Within PET-MAD-S 1.6 (machine-learned potential), Sn$_3$CGe$_2$ [P3m1, trigonal] is found to have a volume of 24.3 Å³/atom.
Mg2ZnO3 [Cmc21] was studied in DFT (PBE), where its volume equals 12.2 Å³/atom.
Within SevenNet-0 (machine-learned potential), ordered AuBr$_{0.5}$Cl$_{0.5}$ [I4$_1$md, tetragonal] is found to have a volume of 30.1 Å³/atom.
As measured, Co (Fm-3m) has a volume of 11.13 Å³/atom (291 K, diffraction). face-centered cubic Co was studied in DFT (PBE), where its volume equals 11.0 Å³/atom.
Experimentally, Ga2O3 (C2/m) has a volume of 10.44 Å³/atom (273 K, diffraction). corundum-type Ga$_2$O$_3$ was studied in DFT (PBEsol), where its volume equals 9.7 Å³/atom.
Within DFT (PBEsol), Mg$_4$Al$_3$InP$_4$O$_{20}$ [P1, triclinic] is found to have a volume of 12.9 Å³/atom.
Within DFT (PBEsol), Li$_2$SbAsO$_6$ [R3, rhombohedral] is found to have a volume of 10.5 Å³/atom.
Within DFT (PBEsol), HfTiN [Cmmm, orthorhombic] is found to have a volume of 13.5 Å³/atom.
AuSbTe$_2$ [R3m, rhombohedral] was studied in DFT (PBE), where its volume equals 27.9 Å³/atom.
Experiment gives InNbO4 (P2/c) a volume of 11.96 Å³/atom (diffraction). Within r2SCAN meta-GGA, InNbO4 [P2/c] is found to have a volume of 12.1 Å³/atom.
Al3B2P2As3 [R3m] was studied in MACE-MPA-0 (machine-learned potential), where its volume equals 18.8 Å³/atom.
ordered Hf$_{0.5}$Zr$_{0.5}$S$_2$ [P2$_1$/m, monoclinic] was studied in PBE+D3(BJ), where its volume equals 21.7 Å³/atom.
Within PBE+D3(BJ), Bi$_2$Sb$_2$Se$_3$Te$_3$ [Cm, monoclinic] is found to have a volume of 29.8 Å³/atom.
Within DFT (PBE), ordered Si$_{0.5}$Ge$_{0.5}$O$_2$ [C222$_1$, orthorhombic] is found to have a volume of 15.3 Å³/atom.
Within DFT-LDA, HfZrO2STe [P21] is found to have a volume of 16.2 Å³/atom.
Sb4Se3Te3 [C2/m] was studied in DFT (PBE), where its volume equals 32.0 Å³/atom.